r2SCAN+U predicts that orthorhombic VCrMgO$_{4}$ [Imma, no. 74] has a mass density of 4.31 g/cm3 and an energy relative to the most stable decomposition products of 5 meV atom⁻¹. r2SCAN predicts that trigonal Ac$_{2}$Ra$_{3}$O$_{6}$ [P-3m1, no. 164] has a mass density of 8.74 g/cm3 and a cohesive energy (E$_{coh}$) of 5.60 eV atom⁻¹. HSE06 with spin-orbit coupling gives trigonal Lu$_{6}$O$_{7}$S$_{2}$ [P-3m1, no. 164] a calculated band gap of 4.21 eV. r2SCAN+rVV10 gives layered double perovskite CdCs$_{4}$Sb$_{2}$Cl$_{12}$ a mass density of 3.66 g/cm3, an energy relative to the most stable decomposition products of -2 meV atom⁻¹ and a cohesive energy (E$_{coh}$) of 3.11 eV atom⁻¹. r2SCAN+rVV10 gives monoclinic V$_{2}$O$_{5}$ [C2/m, no. 12] an elastic shear modulus of 27 GPa and a Young's modulus of 70 GPa. r2SCAN+U gives rhombohedral V$_{3}$Al$_{3}$O$_{8}$ [R-3m, no. 166] a highest magnetic moment on any atom of 2.07 Bohr magnetons, a magnetisation μ$_{0M}$ of 0.00 T and an E(lowest non-FM order) − E(FM) of -166.2 meV per magnetic atom. PBE predicts that ScVB4 [Cmmm] has a volume per atom of 9.2 Å³/atom. r2SCAN gives trigonal HgBaO$_{2}$ [P-31m, no. 162] a volume per atom of 21.5 Å³/atom. In the lab, HgBaO2 (P6322) shows a volume of 20.59 Å³/atom (diffraction). r2SCAN predicts that orthorhombic MnEuB$_{4}$ [Cmmm, no. 65] (remark: the magnetic order is undecided) has a highest magnetic moment on any atom of 6.40 Bohr magnetons, a magnetisation μ$_{0M}$ of 0.00 T, a spin polarization ratio at the Fermi energy (absolute value) of 0.0 % and an E(lowest non-FM order) − E(FM) of -80 meV per magnetic atom. r2SCAN gives tetragonal CrSrHO$_{2}$ [P4/mmm, no. 123] an elastic shear modulus of 104 GPa and a Young's modulus of 251 GPa. r2SCAN+U predicts that BiCrO3 [C2/c] has a calculated smallest valence-to-conduction band separation at the same k-point of 2.25 eV. r2SCAN+U predicts that monoclinic Cr$_{4}$F$_{11}$ [C2/c, no. 15] has a formation energy from the elements of -2.93 eV atom⁻¹. r2SCAN predicts that trigonal CrTiAs$_{2}$ [P-3m1, no. 164] has a mass density of 6.08 g/cm3, an energy relative to the most stable decomposition products of -2 meV atom⁻¹, a cohesive energy (E$_{coh}$) of 4.21 eV atom⁻¹ and a Fermi-level density of states of 0.36 per eV per atom. r2SCAN gives tetragonal NiCo$_{4}$VHf$_{2}$B$_{2}$ [P4/mbm, no. 127] a formation energy from the elements of -0.44 eV atom⁻¹. r2SCAN+rVV10 predicts that AgHg4O4Cl [C2/c] has a formation energy from the elements of -0.43 eV atom⁻¹. r2SCAN gives MgAu2Pb [P63/mmc] a formation energy from the elements of -0.27 eV atom⁻¹. r2SCAN gives orthorhombic Be$_{2}$LiP$_{2}$N$_{5}$ [Cmc2$_{1}$, no. 36] a calculated band gap of 5.43 eV. r2SCAN gives Lu2Ag2In [P4/mbm] a formation energy from the elements of -0.38 eV atom⁻¹. a learned potential, on a structure that the potential relaxed and DFT didn't predicts that CsNb3O2N4 [Immm] has a mean atomic volume of the structure optimised with a machine-learned potential and not with DFT of 15.82 Å³/atom, a formation energy from a machine-learning potential on its own relaxed structure without DFT relaxation of -1.462 eV atom⁻¹ and an energy relative to competing phases from a machine-learning potential, on a geometry optimized with the potential but not with DFT of 99 meV atom⁻¹. the Bethe-Salpeter equation (on r2SCAN's bands) predicts that TiO$_{2}$(B) [C2/m, no. 12] has a S$_{1}$ exciton binding energy (BSE) of 0.728 eV, an energy of the first bright exciton relative to the lowest singlet exciton of 8 meV, an E(first non-dark singlet) − E(S$_{1}$) of 8 meV, a total oscillator strength f$_{tot}$ of the first bright exciton of 0.43 per nm³, a polarization-maximized oscillator strength of the lowest bright excitonic transition of 1.3 per nm³ and a ΔE$_{ST}$ of 38.5 meV. Measurements on TiO2 (rutile, P42/mnm) find an exciton binding energy of 4 meV. r2SCAN gives tetragonal Os$_{2}$Si$_{3}$ [P-4c2, no. 116] a calculated band gap of 0.85 eV. In the lab, Os2Si3 (Pbcn) shows a band gap of 2.3 eV (direct, approximate). HSE06 predicts that Li2O [Fm-3m] has a calculated band gap of 6.65 eV. Experimentally, it has a band gap of 8.0 eV (single crystal). HSE06 with spin-orbit coupling predicts that orthorhombic NiCs$_{2}$P$_{2}$ [Cmcm, no. 63] has a calculated band gap of 1.63 eV. r2SCAN gives tetragonal AlPtRh$_{4}$Mn$_{2}$B$_{2}$ [P4/mbm, no. 127] (ISPIN = 1) a calculated band gap of 0.00 eV.